{"compound": "monoclinic Ti3MnO6", "space_group": "C2/c", "method": "r2SCAN+U", "ΔHf [eV/atom]": -2.96}
{"compound": "Sn2P2S6", "space_group": "Pc", "method": "r2SCAN+rVV10", "ΔHf [eV/atom]": -0.43}
{"compound": "Li2Fe3MoO6", "space_group": "Cm", "method": "r2SCAN+U", "ΔHf [eV/atom]": -1.79}
{"compound": "monoclinic BiBaF6", "space_group": "C2", "method": "r2SCAN+rVV10", "ΔHf [eV/atom]": -3.06}
{"compound": "trigonal MnGdRbF6", "space_group": "P-3", "method": "GGA-PBE", "ΔHf [eV/atom]": -3.18}
{"compound": "orthorhombic Ru2Sc3Si3", "space_group": "Cmcm", "method": "GGA-PBE", "ΔHf [eV/atom]": -0.89}
{"compound": "monoclinic ordered BSe0.2S0.8", "space_group": "C2/m", "method": "r²SCAN", "ΔHf [eV/atom]": -0.41}
{"compound": "cubic Bi4Ni3Th3", "space_group": "I-43d", "method": "r²SCAN", "ΔHf [eV/atom]": -0.72}
{"compound": "trigonal CrSrO3", "space_group": "P3_121", "method": "r2SCAN+U", "ΔHf [eV/atom]": -2.63}
{"compound": "Na3LuBr6", "space_group": "P21/c", "method": "r2SCAN+rVV10", "ΔHf [eV/atom]": -1.90}
{"compound": "monoclinic BeCO3", "space_group": "Cc", "method": "HSE", "ΔHf [eV/atom]": -1.89, "lab value": "BeCO3 (phase not stated): formation enthalpy -234.6 kcal/mol (298 K)"}
{"compound": "RbLuTe2", "space_group": "P63/mmc", "method": "r²SCAN", "ΔHf [eV/atom]": -1.55}
{"compound": "CsAlS2", "space_group": "C2/c", "method": "GGA-PBE", "ΔHf [eV/atom]": -1.35}
{"compound": "ZrNbP", "space_group": "P63mc", "method": "r²SCAN", "ΔHf [eV/atom]": -0.71}
{"compound": "cubic CuLiTe", "space_group": "F-43m", "method": "r²SCAN", "ΔHf [eV/atom]": -0.56}
{"compound": "tetragonal ThNCl", "space_group": "P4/nmm", "method": "r²SCAN", "ΔHf [eV/atom]": -2.44}
{"compound": "monoclinic CdTl2F4", "space_group": "C2/m", "method": "r²SCAN", "ΔHf [eV/atom]": -2.11}
{"compound": "Na3Ti4F18", "space_group": "R-3", "method": "r²SCAN", "ΔHf [eV/atom]": -3.51}
{"compound": "cubic EuTe", "space_group": "Pm-3m", "method": "r²SCAN", "ΔHf [eV/atom]": -1.69, "lab value": "EuTe (Fm-3m): formation enthalpy -389.9 kJ/mol"}
{"compound": "orthorhombic PtSrGe", "space_group": "Pnma", "method": "GGA-PBE", "ΔHf [eV/atom]": -0.79}
{"compound": "Rb2LiCoF6", "space_group": "Fm-3m", "method": "r²SCAN", "ΔHf [eV/atom]": -2.78}
{"compound": "Nowotny–Juza ZnLiN", "method": "r2SCAN+rVV10", "ΔHf [eV/atom]": -0.42, "lab value": "formation enthalpy -137 kJ/mol (powder, high-temperature oxide melt drop solution calorimetry)"}
{"compound": "triclinic Ga2Be3B2S9", "space_group": "P1", "method": "r²SCAN", "ΔHf [eV/atom]": -0.84}
{"compound": "orthorhombic Mn2RbO3", "space_group": "C222_1", "method": "r2SCAN+U", "ΔHf [eV/atom]": -1.70}
{"compound": "rhombohedral GdRbS2", "space_group": "R-3m", "method": "GGA-PBE", "ΔHf [eV/atom]": -1.87}
{"compound": "rhombohedral CdKCl3", "space_group": "R-3m", "method": "vdW-DF3-opt2", "ΔHf [eV/atom]": -1.57, "lab value": "CdKCl3 (Pnma): formation enthalpy -844.7 kJ/mol (298 K, quoted from Glushko's handbook)"}
{"compound": "trigonal Rh2CoSrO6", "space_group": "P312", "method": "r2SCAN+U", "ΔHf [eV/atom]": -1.53}
{"compound": "PbGeTeO6", "space_group": "P312", "method": "r²SCAN", "ΔHf [eV/atom]": -1.44}
{"compound": "NiMnCl4", "space_group": "Imma", "method": "GGA-PBE", "ΔHf [eV/atom]": -0.87}
{"compound": "Sr2TiReO6", "space_group": "Fm-3m", "method": "r2SCAN+U", "ΔHf [eV/atom]": -2.94}
{"compound": "triclinic Y7Ca6Sb3O24", "space_group": "P-1", "method": "r²SCAN", "ΔHf [eV/atom]": -3.13}
{"compound": "orthorhombic VO", "space_group": "Pbcm", "method": "r2SCAN+U", "ΔHf [eV/atom]": -2.09, "lab value": "VO (Fm-3m): formation enthalpy -426.38 kJ/mol"}